Simulation summary

crystal & symmetry & case & method & remark & theoretical minimum direct band gap [eV] & experimental value \\
\hline
In$_{2}$SSe & P6$_{3}$mc, #186 & - & PBE+D3(BJ) & - & 0.574 & - \\
portlandite CaH$_{2}$O$_{2}$ & - & sheet, 2 layers & PBE+D3(BJ) & - & 3.732 & - \\
AlIn$_{2}$P$_{3}$ & P3m1, #156 & (11-20) face, 6.1 Å film & HSE06@PBE & - & 1.468 & - \\
AlO$_{4}$Ta & P2/c, #13 & (001) face, 9.8 Å film & HSE06@PBE & - & 4.867 & - \\
AlAs$_{3}$GaIn & C222$_{1}$, #20 & - & r²SCAN & - & 1.102 & - \\
high-temperature clinoenstatite (MgO$_{3}$Si) & - & (001) face, 9.9 Å film & HSE06@PBE & - & 4.908 & bulk MgO3Si (enstatite, Pbca): band gap = 8.8 eV (300 K, normal-incidence specular reflectance) \\
GeN$_{2}$Sn & Ima2, #46 & (010) face, 11.5 Å film & optB88-vdW & - & 1.235 & - \\
wurtzite TeZn & P6$_{3}$mc, #186 & (10-10) face, 14.8 Å film & HSE06@PBE & - & 2.476 & TeZn (P63mc): band gap = 2.3 eV (nanostructure, micro-photoluminescence of single nanowires at room temperature) \\
Bi4Te2Se & R-3m & - & HSE06 & - & 0.171 & - \\
BaCuP & P6$_{3}$/mmc, #194 & (11-20) face, 6.3 Å film & PBE & - & 0.458 & - \\
SeZn & - & (110) film, about 8 Å thick, with Te for the outermost Se & HSE06 & - & 2.610 & - \\
SeTeZn$_{2}$ & R3m, #160 & - & PBE & - & 0.576 & ZnSe0.5Te0.5 (alloy, F-43m): band gap = 2.12 eV \\
AsGa$_{2}$Sb & P3m1, #156 & (11-20) face, 10.6 Å film & HSE06+D4 & - & 1.404 & bulk GaAs0.5Sb0.5 (alloy, F-43m): band gap = 0.81 eV \\
SnBiSbTe4 & R3m & sheet, 2 layers & rev-vdW-DF2 & - & 0.430 & - \\
Al$_{2}$As$_{5}$GaIn$_{2}$ & R3m, #160 & (11-20) face, 8.3 Å film & PBE+D3(BJ) & - & 1.457 & - \\
S$_{4}$SnTi & Imma, #74 & (110) face, 10.2 Å film & LDA & - & 0.729 & - \\
Cu2O & Pn-3m & (111) surface, 7.5 Å film & HSE03 & - & 1.643 & bulk Cu2O (Pn-3m): band gap = 2.0 eV (0 K) \\
ThTe2I2 & C2/m & sheet, 1 layer & HSE06 & - & 2.267 & - \\
wurtzite MgSe & P6$_{3}$mc, #186 & - & HSE06@PBE & - & 3.570 & MgSe (zinc blende, F-43m): band gap = 4.05 eV (300 K) \\
α-GeTe & - & (11-20) face, 8.3 Å film & HSE06@PBE & - & 1.041 & - \\
theta-Al$_{2}$O$_{3}$ & - & (001) face, 16.4 Å film & PBE+D3(BJ) & - & 2.877 & bulk Al2O3 (α, R-3c): band gap = 8.8 eV (direct) \\
BaCdSbF & P4/nmm & - & GLLB-SC & - & 0.493 & - \\
In2Ga2AlAs5 & R3m & (11-20) surface, 8.3 Å film & PBEsol & - & 1.170 & - \\
MgHgSe2 & P3m1 & (11-20) surface, 6.4 Å film & HSE06@PBE & - & 2.557 & - \\
rock-salt SnTe & - & (110) face, 4.5 Å film & LDA & - & 0.867 & bulk SnTe (rock-salt, Fm-3m): band gap = 0.3 eV (0 K, direct) \\
PbSe & - & (110) film, about 9 Å thick & HSE06@PBE & - & 1.635 & - \\
CGeSiSn & R3m, #160 & (11-20) face, 7.5 Å film & PBEsol & - & 0.262 & - \\
Al$_{4}$As$_{4}$GaP & R3m, #160 & (11-20) face, 4.0 Å film & PBEsol+D3(BJ)-ATM & - & 1.968 & - \\
GeO$_{4}$Sn & Cmmm, #65 & (010) face, 6.6 Å film & PBEsol & - & 0.978 & - \\
BiGe$_{2}$Sb$_{3}$Te$_{8}$ & Pm, #6 & - & HSE06@PBE & doubtful: the step to a band edge, which was taken from another method's bands, may not hold here & 0.476 & - \\
AlN$_{3}$Sr$_{3}$ & P6$_{3}$/m, #176 & (0001) face, 10.7 Å film & PBEsol & - & 0.598 & - \\
Mg$_{3}$O$_{5}$Zn$_{2}$ & C2/m, #12 & (100) face, 12.9 Å film & HSE06+D4 & - & 0.782 & - \\